Calculated properties

Hf₄ZrC₅(110) slab [No. 12], thickness t = 6.2 Å / r2SCAN / electron work function: 3.6 eV
ZrNbC₂(112̄0) slab [No. 166], thickness t = 9.6 Å / PBEsol / electron work function: 3.6 eV
alpha-tungsten monoboride(110) slab [No. 141], thickness t = 6.7 Å / PBE / electron work function: 4.6 eV
PdNiGe₂(010) slab [No. 11], thickness t = 5.2 Å / rev-vdW-DF2 / electron work function: 4.6 eV
TiCo(110) slab [No. 221], thickness t = 4.1 Å / PBEsol / electron work function: 4.1 eV
rocksalt tantalum carbide(001) slab, thickness t = 4.5 Å / WC / electron work function: 3.4 eV; vs expt.: work function 4.3 eV ((001) face, experiment quoted from Aizawa)
Tl3As5O9 [P31m], sheet, 2 layers / rev-vdW-DF2 (remark: doubtful) / electron work function: 7.5 eV
ZnBi(001) slab [No. 61], thickness t = 12.3 Å / r2SCAN / electron work function: 4.2 eV